Simulation summary

We ran LDA on MoNb [P4/mmm] and found that its atomic volume is 16 A^3/atom.
When ordered ZnS0.5Se0.5 [#156] (+3% biaxial strain in the (0001) plane) is calculated with PET-OMat-S (machine-learned potential), the atomic volume is 23 A^3/atom.
When ordered Sn0.125Si0.875 [#215] (-1% biaxial strain in the (001) plane) is calculated with LDA, the atomic volume is 21 A^3/atom.
When KScHf2O6 [Amm2] is calculated with r2SCAN, the atomic volume is 14 A^3/atom.
When SnGeSi2O8 [P1] (-1.2% biaxial strain in the (001) plane) is calculated with PW91, the atomic volume is 15 A^3/atom.
We ran PBEsol on LaAlZrO5 [#38] (at 6 GPa) and found that its atomic volume is 14 A^3/atom.
We ran EAM (force field) on Fe2CoPd2Ni3 [#12] (-0.8% biaxial strain in the (010) plane) and found that its atomic volume is 12 A^3/atom.
We ran PBEsol on delta-MoN [P63mc] (+2.4% uniaxial strain along [0001]) and found that its atomic volume is 10 A^3/atom. When unstrained MoN (P63mc) is measured, the volume is 10.01 Å³/atom (diffraction).
When Ti2NbN3 [#71] is calculated with PBE, the atomic volume is 10 A^3/atom.
When Hf3Ti3PtAl2 [#38] is calculated with PBEsol, the atomic volume is 18 A^3/atom.
When Pb2AlTaO6 [#123] is calculated with PBE, the atomic volume is 13 A^3/atom.
We ran r2SCAN on SnSi2O6 [#5] and found that its atomic volume is 14 A^3/atom.
When Ag2Pb3 [#164] is calculated with PET-OMat-S (machine-learned potential), the atomic volume is 28 A^3/atom.
When SbAgSn2Al2 [#187] is calculated with PET-OMat-S (machine-learned potential), the atomic volume is 23 A^3/atom.
When Ga2S2Te [#109] is calculated with revTPSS, the atomic volume is 26 A^3/atom.
When cadmium monoantimonide [#61] (-0.75% biaxial strain in the (001) plane) is calculated with PBE+D3, the atomic volume is 29 A^3/atom. In experiments on unstrained CdSb (Pbca), the volume is 28.46 Å³/atom (diffraction).